Simulation summary

According to GGA-PBE, YNiGaAl2 [Pnma] has a V/N of 17.5 Å3/atom.
According to GFN1-xTB (tight binding), Al1 Ga1 In5 N7 [R3m, No. 160] ((0001) biaxial strain, ε = +1.2%) has a V/N of 16.1 Å3/atom.
At the GGA-PBEsol level, O2 Sc2 Te1 [I4/mmm, No. 139] shows a V/N of 15.9 Å3/atom.
At the GGA-PBEsol level, ordered Ta$_{0.375}$Nb$_{0.625}$N [P3m1, No. 156] shows a V/N of 10.6 Å3/atom.
According to PBE+D3(BJ), Hf1 Se4 Ta1 [P2/m, No. 10] ((100) biaxial strain, ε = +2.4%) has a V/N of 23.3 Å3/atom.
At the GFN1-xTB (tight binding) level, zinc-blende boron monoarsenide shows a V/N of 13.1 Å3/atom. Experimentally, it has a volume of 13.63 Å³/atom (diffraction).
At the GGA-PBE level, Sc3Y2Al3N8 [Cm] shows a V/N of 11.6 Å3/atom.
At the PET-OMAD-S (machine-learned potential) level, Bi3 In4 Sb1 [I4mm, No. 107] shows a V/N of 28.7 Å3/atom.
According to r2SCAN meta-GGA, C1 N1 Ta1 W1 [P3m1, No. 156] has a V/N of 10.7 Å3/atom.
At the GGA-PBE level, alpha-quartz SiO2 [P3221] (-1% biaxial strain in the (0001) plane) shows a V/N of 12.4 Å3/atom. Measurements on unstrained SiO2 (P3221) find a volume of 12.54 Å³/atom (diffraction).
At the GGA-PBE level, yttrium(III) oxide [R$\bar{3}$c, No. 167] ((0001) biaxial strain, ε = -1.5%) shows a V/N of 14.6 Å3/atom. When unstrained Y2O3 (Ia-3) is measured, the volume is 14.87 Å³/atom (diffraction).
At the GGA-PBEsol level, Co1 Fe2 Pd5 [P4/mmm, No. 123] ((100) biaxial strain, ε = +1.5%) shows a V/N of 13.7 Å3/atom.
According to GGA-PBE, 2H-SiC [P63mc] (+1% biaxial strain in the (0001) plane) has a V/N of 10.7 Å3/atom. Experiment gives unstrained SiC (P63mc) a volume of 10.34 Å³/atom (diffraction).
According to r2SCAN meta-GGA, NbSb2 [C2/m] (-1.2% biaxial strain in the (010) plane) has a V/N of 22.5 Å3/atom. Measurements on unstrained NbSb2 (C2/m) find a volume of 22.25 Å³/atom (130 K, diffraction).
At the GGA-PBEsol level, ordered ZnSe$_{0.5}$Te$_{0.5}$ [R3m, No. 160] (under an applied pressure of 3 GPa) shows a V/N of 24.0 Å3/atom.
According to PBE+D3(BJ), T′-La2CuO4 [I4/mmm] has a V/N of 14.5 Å3/atom. In experiments on La2CuO4 (Cmce), the volume is 13.58 Å³/atom (diffraction).
According to GGA-PBEsol, Cu6 Mo1 S8 Sn1 [Pm, No. 6] ((001) biaxial strain, ε = -1%) has a V/N of 18.2 Å3/atom.
According to Tersoff (force field), SiGe [P3m1] (+0.75% uniaxial strain along [0001]) has a V/N of 21.4 Å3/atom.
At the GGA-PBE level, Ba2 Nb1 O6 Ti1 [P4/mmm, No. 123] shows a V/N of 13.5 Å3/atom.
According to r2SCAN meta-GGA, Al4 As2 P1 Sb1 [Pm, No. 6] ((001) biaxial strain, ε = -3%) has a V/N of 22.7 Å3/atom.
According to PET-MAD-S 1.6 (machine-learned potential), ordered HgS$_{0.2}$Te$_{0.8}$ [I4/mmm, No. 139] has a V/N of 27.3 Å3/atom.
At the PET-MAD-S 1.6 (machine-learned potential) level, CaZnGeSb2 [P-6m2] shows a V/N of 28.8 Å3/atom.
According to MACE-MPA-0 (machine-learned potential), ScCuCr2S4 [P4/mmm] (at 5 GPa) has a V/N of 15.7 Å3/atom.
According to MACE-MPA-0 (machine-learned potential), Ta3Al3C5 [P63/mmc] (-1% uniaxial strain along [1-100]) has a V/N of 11.2 Å3/atom.